* manganese phosphorus trisulfide, two-dimensional crystal, same cell size and shape as MnPSe₃: LDA (VWN) maximum local spin moment 3.901 μB
* O6 Pb2 Sn1 Ti1 (space group #99), uniaxial [001] strain of -2.4%: LDA electron effective mass 0.47 m_e
* Se1 Te4 Zn5 (space group #44), (001) biaxial strain, ε = +2.25%: r2SCAN volume per atom 28 Å3/atom
* KAu3O2 (space group P-3m1): MACE-MPA-0 (machine-learned potential) (remark: doubtful: it relaxed to a cell whose proportions differ from the given one's by over 8%; without LO-TO splitting) highest Γ-point phonon frequency 466 cm^-1
* zinc selenide (space group #129): HSE06@PBE calculated bandgap energy 2.5 eV; vs experimental value: ZnSe (phase not stated): band gap 2.82 eV (direct (Γ), extrapolated to 0 K)
* ScGe2SbS5 (space group P3m1): LDA formation energy -0.8 eV/atom
* N8 Si1 Zr5 (space group #216): PBE volume per atom 13 Å3/atom
* Cu2 In1 O4 Sc1 (space group #164): r2SCAN+D3(BJ) electron effective mass 0.52 m_e
* C2 Mo1 V1 (space group #123), (110) in-plane biaxial strain of +2.25%, no out-of-plane cell relaxation: PBE average DOS within approximately ±0.2 eV of the Fermi level 0.620 states/eV per atom, Fermi-surface average of vF 4.917 10⁵ m/s, elastic strain energy 22.93 meV atom⁻¹, average in-plane stress (tensile positive) 15.77 GPa
* Au2 Cu1 Sn3 (space group #12): BLYP minimum optical phonon frequency ω_min at the Γ point (imaginary modes negative) 31.84 cm^-1
* Ge1 O3 Sn1 (space group #12), (001) biaxial strain, ε = +1.5%: PBE0@PBE calculated bandgap energy 2.0 eV
* Ge1 O8 Si3 (space group #47), uniaxial [100] strain of +1.5%: LDA electron effective mass 0.49 m_e
* Na3CuCl4 (space group P-43m): PBE electron effective mass 0.43 m_e
* titanium orthosilicate (space group #65), (010) biaxial strain, ε = -1.6%: rigid-ion Morse (force field) minimum optical phonon frequency ω_min at the Γ point (imaginary modes negative) 122.8 cm^-1
* Li4YTaO6 (space group C2): GW (G₀W₀@PBE) calculated direct gap Eg,dir 5.922 eV
* Zn5S2SeTe2 (space group R3m): PBEsol (remark: doubtful: the gap is so narrow that the bands may be inverted) reciprocal of the direction-averaged inverse hole effective mass 0.212 m_e
* ε-iron monosilicide (space group #198): PBEsol0 calculated direct gap Eg,dir 2.212 eV; vs experimental value: smallest direct gap 0.07 eV (cubic FeSi (B20), single crystal, 7 K, spectroscopic ellipsometry)
* YScAlN3 (space group P3m1): PBEsol C33 428.9 GPa, C44 124.9 GPa, ν (Hill average) 0.248, polycrystalline P-wave velocity 8.569 km s⁻¹, vt (polycrystal) 4.958 km s⁻¹, Debye temperature (elastic) 731.4 K
* Br1 F2 La2 N1 (space group #187): PET-MAD-S 1.6 (machine-learned potential) C44 9.32 GPa
* In2 N7 Sc5 (space group #139), (110) biaxial strain, ε = -2%: PBE lattice parameter a 3.220 Å, unit-cell parameter c 31.59 Å, density 5.606 g/cm³, average distance from each atom to its closest neighbor 2.214 Å, shortest center-to-vertex distance in the In coordination polyhedron 2.237 Å, longest In–X distance (X = first-shell neighbor) 2.319 Å
* Ga1 In1 P2 (space group #156): PBEsol volume per atom 23 Å3/atom
* Ca2 Mo1 O8 W1 (space group #5): r2SCAN calculated bandgap energy 3.6 eV
* Ba1 N8 Si4 Sr3 (space group #8): PBEsol reciprocal of the direction-averaged inverse hole effective mass 0.820 m_e
* Ca1 Pd5 Se1 (space group #123): r2SCAN volume per atom 17 Å3/atom
* ferroelectric orthorhombic zirconia: LAK calculated direct gap Eg,dir 4.702 eV; vs experimental value: ZrO2 (monoclinic, P21/c): smallest direct gap 5.3 eV (electron energy loss spectroscopy)
* Mg1 O4 Sn3 (space group #8): rev-vdW-DF2 density 5.803 g/cm³, average distance from each atom to its closest neighbor 2.096 Å, lattice parameter a 5.040 Å, length of lattice vector b 4.459 Å, angle β between the conventional lattice vectors a and c 100.8 degrees, ⟨d⟩ from the Mg site to its 4 NNs 2.146 Å
* Co2 Ni1 Si6 (space group #71): PBEsol volume per atom 13 Å3/atom
* half-Heusler ScNiBi (space group F-43m): PBE lattice parameter a 6.250 Å, density 8.505 g/cm³, average distance from each atom to its closest neighbor 2.706 Å, shortest center-to-vertex distance in the Bi coordination polyhedron 2.706 Å, longest Bi–X distance (X = first-shell neighbor) 2.706 Å; vs experimental value: a = 6.182 Å (powder XRD)
* half-Heusler ScPtSb (space group #216): SevenNet-0 (machine-learned potential) minimum optical phonon frequency ω_min at the Γ point (imaginary modes negative) 138.0 cm^-1
* WSSe, sheet, +2% biaxial strain in its plane: r2SCAN electron effective mass 0.29 m_e
* Zr2OsCu (space group P4/mmm), +1.6% uniaxial strain along [110]: SevenNet-l3i5 (machine-learned potential) elastic strain energy 1.593 meV atom⁻¹, uniaxial stress (tension positive) 1.788 GPa
* Mg2 S4 Se1 Zn3 (space group #160): PBEsol reciprocal of the direction-averaged inverse hole effective mass 0.417 m_e, G_VRH 24.60 GPa, VRH-averaged elastic modulus E 65.64 GPa, C11 102.6 GPa, C12 52.20 GPa